When hexagonal WNb<sub>3</sub>S<sub>8</sub> (space group P-6m2) is calculated with PBE+D3(BJ) (remark: doubtful), the density of states within about 0.4 eV of the Fermi level is 0.515 states/eV per atom.
When hexagonal WSSe (space group P-6m2) (-1% equibiaxial strain in (0001)) is calculated with GFN1-xTB (tight binding), the volume is 17.6 Å³ per atom.
We ran LDA on cubic GeSe (space group F-43m) and found that its density of states within about 0.2 eV of the Fermi level is 0.287 states/eV per atom, its mean Fermi velocity is 4.637 10⁵ m/s and its energy relative to the Pnma structure is 341.9 meV/atom.
When orthorhombic HfTiN (space group Cmmm) is calculated with LAK, the computed band gap is 0.00 eV.
We ran LDA on rhombohedral ordered SnS<sub>1.75</sub>Se<sub>0.25</sub> (space group R3m) (under biaxial strain of -2.4% in the (10-10) plane, other dimensions fixed) and found that its electron effective mass is 0.34 electron masses.
We ran Stillinger-Weber (force field) on trigonal Zn<sub>6</sub>S<sub>5</sub>Se (space group P3m1) (+1.5% equibiaxial strain in (0001)) and found that its energy relative to the unstrained cell is 3.277 meV/atom and its mean in-plane stress, positive in tension is 1.759 GPa.
We ran revPBE on tetragonal CoCuAl<sub>3</sub> (space group I4mm) and found that its density of states within about 0.2 eV of the Fermi level is 0.384 states/eV per atom.
When rhombohedral ordered Sn<sub>0.3</sub>Si<sub>0.7</sub> (space group R3m) (under biaxial strain of +1.5% in the (0001) plane, other dimensions fixed) is calculated with GFN1-xTB (tight binding), the energy relative to the unstrained cell is 4.406 meV/atom and the mean in-plane stress, positive in tension is 1.885 GPa.
When rhombohedral In<sub>3</sub>Ga<sub>3</sub>WO<sub>12</sub> (space group R3) is calculated with PBE, the hole mass (harmonic mean over directions) is 4.264 m_e.
When wurtzite AlP (space group P63mc) is calculated with r2SCAN+rVV10, the lowest optical phonon at the zone centre (negative if imaginary) is 109.4 cm⁻¹.
When trigonal ZrMoN<sub>2</sub> (space group P-3m1) (-2% [0001] uniaxial strain) is calculated with PBEsol, the volume is 10.8 Å³ per atom.
We ran PBE on δ-WN and found that its volume is 10.3 Å³ per atom. Experiment gives it a volume of 10.23 Å³/atom (diffraction).
We ran HSE06@PBE on 2H-MoTe<sub>2</sub> (+3% equibiaxial strain in (0001)) and found that its computed band gap is 0.94 eV. When unstrained MoTe2 (2H hexagonal, P63/mmc) is measured, the band gap is 0.83 eV.
We ran PBEsol on Na5LiSe6 (space group Amm2) and found that its formation energy is -0.81 eV per atom.
We ran MS2 on In2GaAlO6 (space group P-6m2) (remark: doubtful: it includes the strain energy of another functional's geometry) and found that its formation energy is -2.04 eV per atom.
When tetragonal Zr<sub>2</sub>N (space group P4<sub>2</sub>/mnm) (-3% equibiaxial strain in (001)) is calculated with PBEsol, the strain normal to the (001) plane is 1.921 %.
When monoclinic Ta<sub>3</sub>Nb<sub>4</sub>VN<sub>8</sub> (space group Cm) is calculated with r2SCAN, the density of states within about 0.4 eV of the Fermi level is 0.094 states/eV per atom.
We ran LAK on tetragonal PbSnSSe (space group P4/mmm) (+2% [110] uniaxial strain) and found that its energy relative to the unstrained cell is 3.471 meV/atom and its uniaxial stress, positive in tension is 1.892 GPa.
When Sr5V3Cr2O15 (space group P-3m1) is calculated with r2SCAN, the largest spin moment on one atom is 2.660 μB.
We ran EAM (force field) on eta2-AlCu (-1.2% equibiaxial strain in (100)) and found that its volume is 13.3 Å³ per atom. Experimentally, unstrained AlCu (C2/m) has a volume of 14.03 Å³/atom (diffraction).
When tetragonal Rb<sub>2</sub>Na<sub>2</sub>PBr (space group P4mm) is calculated with PBE, the formation energy is -0.75 eV per atom.
When tetragonal ordered SnCdSe<sub>1.5</sub>Te<sub>0.5</sub> (space group P4/mmm) is calculated with LDA, the formation energy is -0.36 eV per atom.
We ran PBE on a two-dimensional crystal of BiSb<sub>5</sub>Te<sub>9</sub> (ε = +2% along the shortest lattice translation, zero transverse strain) and found that its electron affinity is 4.56 eV.
When orthorhombic Sr<sub>2</sub>BiTaO<sub>6</sub> (space group Pmm2) is calculated with SevenNet-l3i5 (machine-learned potential), the volume is 17.1 Å³ per atom.